Computed values

- Ni$_7$Al$_2$O$_{10}$ (P$\bar{3}$m1): r2SCAN+U atomic volume 9.6 Å³ per atom
- Mg$_2$ZnN$_2$ (R$\bar{3}$m): HSE06 enthalpy of formation -0.51 eV/atom
- Ba$_2$CoO$_4$ (C2/m): r²SCAN atomic volume 17.1 Å³ per atom [observed: Ba2CoO4 (P21/c): volume 16.64 Å³/atom (293 K, diffraction)]
- HgBrF (P4/nmm): r2SCAN+rVV10 theoretical density 8.53 g/cm³, decomposition energy (negative if stable) 49 meV/atom, cohesive energy 2.09 eV/atom
- Ba$_2$PdO$_3$ (Immm): HSE06 magnetic moment per atom 0.00 μB per atom
- MnThI6 (C2): r2SCAN+U+rVV10 largest atomic magnetic moment 4.63 Bohr magnetons, magnetic polarization J 0.00 T, energy by which FM order is favored over the best competing order -1 meV per magnetic atom
- Rb$_2$Fe$_4$Se$_3$S$_3$ (Pm): HSE06 computed E$_g$ 2.32 eV
- Cs$_3$CuC$_4$ (R$\bar{3}$m): r²SCAN r2SCAN-calculated ε$_{inf}$ 3.01
- Sr$_2$Rh (Pnma): r²SCAN magnetic moment per atom 0.00 μB per atom
- LaMg$_2$RuO$_6$ (C2/m): r2SCAN+rVV10 theoretical density 4.85 g/cm³, decomposition energy (negative if stable) 86 meV/atom, cohesive energy 5.68 eV/atom
- MgNi$_8$ (Cmmm): r²SCAN theoretical density 8.25 g/cm³, decomposition energy (negative if stable) 49 meV/atom, cohesive energy 4.33 eV/atom, total density of states (TDOS) at E$_F$ 0.91 per eV per atom
- NbI$_3$ (Cc): r2SCAN+rVV10 theoretical density 5.69 g/cm³, decomposition energy (negative if stable) 53 meV/atom, cohesive energy 3.36 eV/atom, total density of states (TDOS) at E$_F$ 0.13 per eV per atom
- KNiSnO$_4$ (C2): r²SCAN largest atomic magnetic moment 1.61 Bohr magnetons, magnetic polarization J 0.00 T, energy by which FM order is favored over the best competing order -3 meV per magnetic atom
- tetragonal CoSe, double counting: fixed, kelvin: 600: PBEsol+DMFT at 600 K with a fixed double counting proportion of states on the magnetic ions at the poorer edge of the DMFT band gap, defined as 0 if the gap is absent or set by a broad band 0.0 %
- Pt4Se3Cl2 (C2/c): r2SCAN+rVV10 atomic volume 21.7 Å³ per atom
- Sn2OICl (Cmme): r2SCAN+rVV10 atomic volume 25.0 Å³ per atom